Relaxed structures from a DFT study of interstitial H in As2Te3 (C2/m)

They can include metastable forms and reference structures, such as a clean host or a free molecule. Learned potentials proposed many of the starting structures, and made any amorphous part.

A periodic cell (As20HTe30, charge +1), relaxed in r2SCAN+rVV10:
51
Lattice="-0.8559 0 9.9521 7.3066 -10.0542 0.0239 7.3066 10.0542 0.0239" pbc="T T T"
Te 5.372 -6.085 0.329
Te 5.47 -2.071 0.313
Te 5.469 2.042 0.311
Te 5.372 6.059 0.329
Te 12.677 -0.016 0.463
As 10.097 -4.047 1.421
As 2.971 -2.066 1.397
As 2.967 2.037 1.395
As 10.098 4.017 1.415
As 10.157 -0.013 1.487
Te 7.56 -8.086 2.693
Te 7.47 -4.121 2.661
Te 7.413 -0.013 2.687
Te 7.471 4.089 2.664
Te 7.561 8.056 2.693
Te 3.75 -0.015 3.346
Te 3.704 -4.081 3.352
Te 10.88 -2.001 3.417
Te 10.883 1.973 3.416
Te 3.703 4.049 3.351
As 8.496 -6.067 4.181
As 1.278 -0.014 4.166
As 8.497 6.037 4.182
As 8.4 -1.954 4.26
As 8.403 1.924 4.261
H 13.16 -0.013 4.751
As 5.27 -2.172 5.575
As 5.276 2.147 5.579
As 5.302 -6.111 5.717
As 5.299 6.082 5.717
As 12.335 -0.014 6.037
Te 2.846 -2.037 6.537
Te 2.851 2.01 6.538
Te 10.124 -4.003 6.575
Te 8.981 -0.022 6.571
Te 10.126 3.972 6.571
Te 6.322 -4.078 7.139
Te 6.266 -0.017 7.064
Te 6.324 4.053 7.143
Te 6.391 -8.104 7.165
Te 6.39 8.071 7.163
As 3.594 -4.039 8.459
As 3.595 4.011 8.46
As 3.572 -0.014 8.605
As 10.918 -2.096 8.693
As 10.922 2.063 8.694
Te 8.418 -6.077 9.585
Te 8.398 -2.053 9.611
Te 1.117 -0.017 9.6
Te 8.398 2.02 9.606
Te 8.418 6.044 9.585

A periodic cell (As40HTe60, charge +1), relaxed in r2SCAN+rVV10:
101
Lattice="-14.6132 0 -0.0479 -6.4507 10.0542 -9.9761 -6.4507 -10.0542 -9.9761" pbc="T T T"
Te -14.817 0.002 -19.587
As -17.369 -0.001 -18.559
Te -20.027 0 -17.199
Te -12.592 -2.005 -17.04
Te -12.596 2.011 -17.044
Te -16.53 -1.987 -16.586
Te -23.664 0.005 -16.649
Te -16.526 1.981 -16.584
As -18.998 -1.986 -15.632
As -18.997 1.992 -15.636
As -11.494 -3.98 -15.504
As -11.482 0.006 -15.549
As -11.501 3.992 -15.514
H -14.246 -0.01 -15.352
As -22.368 -2.13 -14.505
As -22.358 2.122 -14.496
As -15.127 -4.01 -14.385
As -15.134 3.997 -14.387
As -15.243 -0.011 -14.197
Te -17.59 -4.016 -13.395
Te -10.15 -2.014 -13.353
Te -18.473 0.003 -13.419
Te -10.149 2.019 -13.354
Te -17.595 4.016 -13.399
Te -10.209 -6.037 -13.313
Te -10.21 6.039 -13.313
Te -14.044 -6.012 -12.894
Te -21.283 -4.064 -12.917
Te -13.994 -2.018 -12.893
Te -21.248 0 -12.89
Te -14.003 2.004 -12.894
Te -21.28 4.066 -12.912
Te -14.05 6.004 -12.898
As -16.675 -6.046 -11.461
As -16.681 6.036 -11.463
As -9.308 -8.044 -11.366
As -9.283 -4.043 -11.386
As -16.711 -2.051 -11.383
As -16.705 2.045 -11.373
As -9.285 4.042 -11.385
As -9.312 8.044 -11.367
As -9.338 0.003 -11.263
Te -11.865 -8.039 -10.343
Te -19.183 -6.049 -10.321
Te -11.83 -4.013 -10.345
Te -19.208 -2.044 -10.27
Te -11.824 -0.002 -10.338
Te -19.208 2.044 -10.266
Te -11.833 4.013 -10.347
Te -19.188 6.049 -10.316
Te -11.868 8.038 -10.345
Te -15.703 -3.938 -9.762
Te -15.705 3.946 -9.763
Te -15.647 -8.006 -9.716
Te -15.707 0.005 -9.68
Te -15.647 8.005 -9.716
Te -8.351 -6.049 -9.638
Te -8.336 -2.031 -9.601
Te -8.338 2.04 -9.597
Te -8.355 6.055 -9.635
As -18.16 -8.047 -8.594
As -10.93 -6.053 -8.601
As -18.252 -4.02 -8.581
As -18.263 4.022 -8.58
As -10.934 6.055 -8.599
As -18.159 8.053 -8.592
As -10.876 -2.06 -8.545
As -18.212 0 -8.525
As -10.879 2.066 -8.544
Te -13.551 -5.947 -7.262
Te -13.558 5.952 -7.264
Te -13.508 -1.986 -7.182
Te -13.513 1.99 -7.181
Te -6.157 -4.048 -7.059
Te -6.157 4.058 -7.052
Te -6.203 0.002 -7.039
Te -10.014 -4.026 -6.652
Te -17.288 -2.006 -6.652
Te -10.021 4.03 -6.652
Te -17.218 -6.025 -6.627
Te -9.991 0.005 -6.608
Te -17.289 2.01 -6.648
Te -17.212 6.03 -6.622
As -12.486 -4.033 -5.674
As -12.496 4.037 -5.679
As -12.457 0.002 -5.643
As -5.098 -2.007 -5.535
As -5.099 2.013 -5.533
As -15.925 -3.983 -4.412
As -8.679 -2.016 -4.43
As -15.953 0 -4.412
As -8.676 2.006 -4.426
As -15.928 3.981 -4.418
Te -11.112 -2.004 -3.377
Te -3.795 0.001 -3.356
Te -11.109 2.007 -3.374
Te -14.86 -1.983 -2.889
Te -7.583 -0.004 -2.921
Te -14.86 1.983 -2.892
As -10.17 -0.005 -1.459
Te -12.692 -0.002 -0.321

A periodic cell (As20HTe30, charge -1), relaxed in r2SCAN+rVV10 with forces of up to 0.18 eV/Å left:
51
Lattice="-0.8559 0 9.9521 7.3066 -10.0542 0.0239 7.3066 10.0542 0.0239" pbc="T T T"
Te 5.455 1.955 0.305
Te 5.298 -5.988 0.442
Te 5.354 -2.003 0.4
Te 12.741 0.042 0.388
Te 5.466 6.044 0.351
As 2.932 2.056 1.309
As 10.257 -4.002 1.384
As 2.847 -1.968 1.428
As 10.234 0.01 1.443
As 9.935 4.006 1.479
Te 7.259 3.598 2.526
Te 7.463 -7.921 2.598
Te 7.367 8.265 2.626
Te 7.487 -4.007 2.686
Te 7.491 -0.129 2.788
Te 11.018 -2.025 3.42
Te 3.586 0.038 3.354
Te 10.897 2.02 3.414
Te 3.674 4.011 3.351
Te 3.413 -3.98 3.47
H 7.697 5.431 3.65
As 1.075 0.156 4.087
As 8.491 -5.995 4.153
As 8.525 -2.097 4.248
As 8.378 1.93 4.202
As 8.355 6.643 4.444
As 5.3 -6.007 5.745
As 5.187 -2.023 5.755
As 12.647 0.059 5.786
As 5.352 2.012 5.755
As 5.362 6.076 5.765
Te 2.861 2.019 6.543
Te 10.199 -4.024 6.611
Te 10.167 0.029 6.61
Te 10.131 4.025 6.596
Te 2.752 -1.932 6.661
Te 6.355 -7.981 7.231
Te 6.268 -4.001 7.233
Te 6.279 -0.021 7.231
Te 6.369 4.036 7.229
Te 6.329 8.107 7.269
As 3.562 -0.002 8.504
As 3.679 4.028 8.538
As 3.542 -4.029 8.645
As 10.933 -1.95 8.561
As 10.905 2.102 8.593
Te 1.049 0.015 9.542
Te 8.463 -5.983 9.567
Te 8.417 -2.024 9.605
Te 8.426 1.959 9.579
Te 8.304 6.032 9.657

A periodic cell (As40HTe60, charge -1), relaxed in r2SCAN+rVV10:
101
Lattice="-14.6132 0 -0.0479 -6.4507 10.0542 -9.9761 -6.4507 -10.0542 -9.9761" pbc="T T T"
Te -14.819 -0.006 -19.628
As -17.352 -0.015 -18.547
Te -12.643 -1.999 -17.076
Te -19.962 -0.12 -17.07
Te -12.667 2.006 -17.075
Te -16.431 -2.035 -16.613
Te -23.739 0.001 -16.648
Te -16.501 2.004 -16.61
As -11.574 -4.01 -15.577
As -18.881 -2.092 -15.586
As -11.557 0.008 -15.562
As -18.976 1.934 -15.64
As -11.591 4.029 -15.58
As -22.434 -2.053 -14.369
As -15.138 -0.009 -14.384
As -22.405 1.974 -14.399
As -15.145 4.017 -14.388
As -15.102 -4.034 -14.348
Te -17.577 4.061 -13.366
Te -10.243 -6.045 -13.318
Te -17.54 -4.036 -13.349
Te -10.267 -2.014 -13.337
Te -17.56 -0.005 -13.345
Te -10.231 2.001 -13.339
Te -10.246 6.026 -13.341
Te -14.038 -2.002 -12.861
Te -21.339 -0.034 -12.882
Te -14.063 2.025 -12.896
Te -21.338 4.013 -12.923
Te -14.05 6.017 -12.881
Te -14.007 -6.028 -12.828
Te -21.344 -4.035 -12.848
As -16.678 2.04 -11.46
As -9.352 -8.033 -11.354
As -16.66 -6.071 -11.406
As -16.648 -2.014 -11.41
As -9.357 -0.038 -11.412
As -9.316 4.007 -11.416
As -16.64 6.038 -11.422
As -9.338 8.046 -11.411
As -9.387 -4.1 -11.302
Te -11.88 -8.103 -10.377
Te -19.191 -6.03 -10.337
Te -11.945 -4.036 -10.296
Te -19.18 -2.01 -10.325
Te -11.879 0.027 -10.341
Te -19.191 2.025 -10.341
Te -11.851 4.031 -10.335
Te -19.172 6.041 -10.33
Te -11.858 8.017 -10.31
Te -15.669 -8.035 -9.699
Te -15.677 -4.018 -9.669
Te -15.689 0.028 -9.716
Te -8.364 2.003 -9.683
Te -15.674 4.02 -9.704
Te -8.358 6.031 -9.677
Te -15.65 8.049 -9.659
Te -8.443 -6.035 -9.589
Te -8.409 -2.026 -9.626
As -18.201 -8.048 -8.631
As -18.207 -4.011 -8.591
As -10.934 -1.979 -8.566
As -18.208 0.029 -8.613
As -10.88 2.04 -8.612
As -18.197 4.043 -8.616
As -10.873 6.027 -8.59
As -18.19 8.054 -8.6
As -11.143 -6.066 -8.512
Te -13.71 -6.529 -7.405
Te -13.592 -1.801 -7.203
Te -13.525 2.107 -7.172
Te -6.23 -4.015 -7.084
Te -6.214 0.011 -7.095
Te -6.201 4.031 -7.106
Te -13.51 6.001 -7.131
Te -17.307 -6.034 -6.651
Te -17.315 -2.003 -6.662
Te -10.032 0.015 -6.658
Te -17.303 2.017 -6.664
Te -17.299 6.025 -6.661
Te -10.208 -4 -6.598
Te -9.963 4.011 -6.641
H -13.226 -4.706 -6.261
As -12.492 0.15 -5.679
As -5.133 -1.995 -5.591
As -5.123 2.024 -5.601
As -12.403 4.041 -5.62
As -12.551 -3.512 -5.493
As -15.985 -4.039 -4.454
As -8.664 -2.007 -4.36
As -15.944 0.004 -4.415
As -15.952 4.008 -4.376
As -8.598 2.015 -4.344
Te -3.773 0.002 -3.365
Te -11.061 2.003 -3.381
Te -11.035 -1.919 -3.253
Te -14.898 -2.022 -2.919
Te -14.859 2 -2.902
Te -7.533 0.028 -2.832
As -10.155 -0.015 -1.429
Te -12.713 -0.021 -0.371

A periodic cell (As20HTe30, atomic moments summing to 0.6 μB), relaxed in r2SCAN+rVV10 with forces of up to 0.11 eV/Å left:
51
Lattice="-0.8559 0 9.9521 7.3066 -10.0542 0.0239 7.3066 10.0542 0.0239" pbc="T T T"
Te 5.389 -6.06 0.276
Te 5.407 -2.013 0.319
Te 12.71 -0.017 0.312
Te 5.405 1.987 0.315
Te 5.384 6.028 0.276
As 10.186 -4.046 1.363
As 2.893 -2.024 1.38
As 10.253 -0.016 1.449
As 2.892 1.995 1.376
As 10.19 4.018 1.365
Te 7.518 -8.045 2.684
Te 7.52 8.014 2.688
Te 7.539 -3.987 2.79
Te 7.543 3.955 2.792
Te 7.575 -0.013 2.855
Te 3.713 -0.013 3.306
Te 3.7 -4.008 3.37
Te 11.11 -2.014 3.401
Te 11.114 1.98 3.406
Te 3.698 3.976 3.366
As 1.217 -0.014 4.14
As 8.521 -6.045 4.203
As 8.523 6.013 4.207
As 8.639 -2.007 4.311
As 8.643 1.974 4.314
H 13.656 -0.012 4.697
As 12.375 -0.011 5.618
As 5.182 -6.031 5.674
As 5.13 -2.036 5.679
As 5.13 2.008 5.679
As 5.183 6.005 5.673
Te 10.029 -4.052 6.586
Te 2.677 -2.019 6.596
Te 2.677 1.988 6.594
Te 10.029 4.025 6.589
Te 9.558 -0.016 6.818
Te 6.189 -8.09 7.077
Te 6.189 8.063 7.075
Te 6.227 -4.017 7.154
Te 6.137 -0.015 7.181
Te 6.226 3.99 7.152
As 10.824 -1.985 8.496
As 3.496 -0.015 8.512
As 10.821 1.955 8.493
As 3.612 -4.033 8.564
As 3.608 4.003 8.559
Te 8.382 -6.032 9.622
Te 1 -0.019 9.605
Te 8.384 5.999 9.627
Te 8.366 -2.029 9.67
Te 8.366 2 9.674

A periodic cell (As40HTe60, atomic moments summing to 0.6 μB), relaxed in r2SCAN+rVV10:
101
Lattice="-14.6132 0 -0.0479 -6.4507 10.0542 -9.9761 -6.4507 -10.0542 -9.9761" pbc="T T T"
Te -14.798 0.002 -19.614
As -17.333 0 -18.541
Te -12.595 -2.028 -17.12
Te -19.939 0.003 -17.051
Te -12.598 2.032 -17.118
Te -16.402 -1.998 -16.564
Te -23.679 0.003 -16.643
Te -16.401 1.993 -16.56
As -11.544 -4.025 -15.578
As -11.516 0.003 -15.605
As -11.544 4.031 -15.576
As -18.846 -1.993 -15.529
As -18.844 1.997 -15.526
H -13.966 -0.013 -15.407
As -15.144 -4.037 -14.415
As -22.467 -2.035 -14.435
As -15.18 -0.01 -14.445
As -22.465 2.032 -14.433
As -15.145 4.024 -14.416
Te -17.59 -4.056 -13.381
Te -17.589 4.056 -13.38
Te -10.244 -6.048 -13.328
Te -10.287 -2.025 -13.339
Te -10.288 2.026 -13.34
Te -10.242 6.051 -13.329
Te -18.049 0.003 -13.229
Te -14.018 -6.029 -12.883
Te -21.349 -4.023 -12.9
Te -14.07 -2.008 -12.93
Te -21.416 -0.001 -12.868
Te -14.071 1.992 -12.932
Te -21.348 4.022 -12.898
Te -14.015 6.019 -12.883
As -16.733 -1.983 -11.489
As -16.733 1.976 -11.494
As -9.317 -8.045 -11.382
As -16.617 -6.037 -11.42
As -9.335 -4.028 -11.392
As -9.384 -0.002 -11.409
As -9.335 4.025 -11.392
As -16.611 6.033 -11.416
As -9.316 8.043 -11.383
Te -11.848 -8.053 -10.293
Te -19.151 -6.048 -10.331
Te -11.875 -4.049 -10.307
Te -19.22 -2.041 -10.308
Te -11.923 -0.002 -10.313
Te -19.218 2.043 -10.307
Te -11.876 4.045 -10.309
Te -19.147 6.044 -10.329
Te -11.848 8.049 -10.296
Te -15.621 -8.018 -9.693
Te -8.353 -6.014 -9.658
Te -15.679 -3.966 -9.741
Te -8.386 -1.994 -9.667
Te -15.72 0.003 -9.746
Te -8.386 2.001 -9.666
Te -15.677 3.972 -9.738
Te -8.354 6.017 -9.658
Te -15.618 8.024 -9.692
As -18.151 -8.03 -8.604
As -10.895 -6.011 -8.572
As -18.195 -4 -8.619
As -10.918 -1.993 -8.579
As -18.215 0.002 -8.596
As -10.916 1.999 -8.578
As -18.193 4.004 -8.618
As -10.897 6.012 -8.578
As -18.15 8.037 -8.605
Te -13.503 -6.017 -7.121
Te -6.192 -4.012 -7.113
Te -13.531 -1.999 -7.136
Te -6.223 0.004 -7.093
Te -13.532 2.002 -7.139
Te -6.195 4.019 -7.113
Te -13.505 6.024 -7.123
Te -17.292 -1.995 -6.671
Te -10.011 0.002 -6.654
Te -17.29 1.997 -6.668
Te -17.249 -6.018 -6.64
Te -9.992 -3.995 -6.641
Te -9.995 3.996 -6.642
Te -17.246 6.023 -6.637
As -12.444 -4.014 -5.622
As -5.123 -2.005 -5.594
As -12.455 0.002 -5.622
As -5.123 2.012 -5.595
As -12.448 4.018 -5.627
As -15.957 -4.011 -4.422
As -8.632 -2.012 -4.393
As -15.941 0 -4.405
As -8.635 2.002 -4.395
As -15.962 4.01 -4.424
Te -11.077 -1.993 -3.371
Te -11.079 1.99 -3.371
Te -3.779 -0.001 -3.347
Te -14.862 -2.008 -2.895
Te -7.54 -0.003 -2.885
Te -14.863 2.008 -2.897
As -10.151 -0.003 -1.442
Te -12.682 -0.001 -0.345
